Calculated properties

Calculations on Ga4Te3Se (P3m1) (at 4.5 GPa) with r²SCAN+D3(BJ) yield a unit cell dimension a of 3.891 Å, a unit-cell parameter c of 15.75 Å, a volumetric mass density of 5.955 g cm⁻³, an average distance from each atom to its closest neighbor of 2.472 Å, a minimum first-shell distance around Te of 2.594 Å and a longest Te–X distance (X = first-shell neighbor) of 2.598 Å.
Calculations on Al<sub>6</sub>GaP<sub>7</sub> (R3m) (constrained to the GaAl<sub>6</sub>As<sub>7</sub> lattice) with HSE06 yield a calculated E<sub>g</sub>^dir of 2.532 eV.
Calculations on Cd<sub>2</sub>MgS<sub>3</sub> (P-3m1) with r2SCAN yield a mean atomic volume of 19.4 Å^3/atom.
Calculations on Zn<sub>2</sub>BeSeTe<sub>2</sub> (P6<sub>3</sub>mc) with r2SCAN yield a volumetric mass density of 5.324 g cm⁻³, an average distance from each atom to its closest neighbor of 2.442 Å, a unit cell dimension a of 4.103 Å, a unit-cell parameter c of 20.28 Å and an average distance from the Se site to the atoms in its nearest-neighbour shell of 2.241 Å.
With rMS-RPBEl, we obtain for InAg<sub>2</sub>BS<sub>4</sub> (I-4) (under biaxial strain of +2% in the (001) plane) a ΔE vs. the undeformed cell of 3.035 meV atom⁻¹ and a mean in-plane stress σ<sub>∥</sub> (positive = tensile) of 1.204 GPa.
With r2SCAN, we obtain for In<sub>2</sub>Rh (Cmc2<sub>1</sub>) (-1.5% [001] uniaxial strain) a mean atomic volume of 22.1 Å^3/atom.
Calculations on rhombohedral WS<sub>2</sub> (+1.2% [1-100] uniaxial strain) with PET-OMAD-S+D3(BJ) (machine-learned potential) yield a mean atomic volume of 16.6 Å^3/atom. In experiments on unstrained WS2 (R3m), the volume is 17.74 Å³/atom (diffraction).
With GW (G₀W₀@r²SCAN), we obtain for Zr<sub>2</sub>CN<sub>4</sub> (P-3m1) a calculated E<sub>g</sub>^dir of 3.309 eV.
Calculations on BeGePAs (Cc) with HSE06 yield a formation energy per atom of -0.30 eV per atom.
Calculations on CsBrF6 (R-3m) (+2.25% biaxial strain in the (11-20) plane, other dimensions held) with SG4 yield a calculated bandgap of 3.98 eV.
Calculations on CsAgH2I4 (I422) (on the lattice of CsKH2I4) with HSE06 yield a calculated bandgap of 1.83 eV.
Calculations on Nb<sub>2</sub>TaHfN<sub>4</sub> (P4mm) with PBEsol yield an elastic stiffness coefficient c<sub>33</sub> of 585.4 GPa, an elastic stiffness coefficient c<sub>44</sub> of 95.48 GPa, a Poisson's ratio (Voigt–Reuss–Hill average) of 0.293, a polycrystalline longitudinal sound velocity of 6.737 km s⁻¹, a v<sub>t</sub> (polycrystal) of 3.647 km s⁻¹ and a Θ<sub>D</sub> (elastic) of 549.5 K.
With r2SCAN, we obtain for LiSrSb (P4/nmm) (remark: without LO-TO splitting) a highest optical phonon frequency at Γ of 356 cm-1.
Calculations on TiScP<sub>2</sub> (I4<sub>1</sub>/amd) with r2SCAN yield a volumetric mass density of 3.784 g cm⁻³, an average distance from each atom to its closest neighbor of 2.533 Å, a unit cell dimension a of 5.139 Å, a unit-cell parameter c of 10.29 Å and an average distance from the Ti site to its 6 nearest neighbors of 2.553 Å.
Calculations on Zn2SiO4-V (Imma) with PBEsol yield a mean atomic volume of 9.9 Å^3/atom. Experiment gives it a volume of 9.90 Å³/atom (diffraction).
With PBEsol, we obtain for MgCd<sub>5</sub>Se<sub>3</sub>Te<sub>3</sub> (P3m1) a frequency of the lowest Γ-point optical mode (negative values denote imaginary frequencies) of 18.75 cm-1, an orientation-averaged phonon thermal conductivity at 300 K of 3.494 W/(m·K) and an isotropic average of the lattice thermal conductivity tensor at 300 K in the absence of isotopic disorder of 3.546 W/(m·K).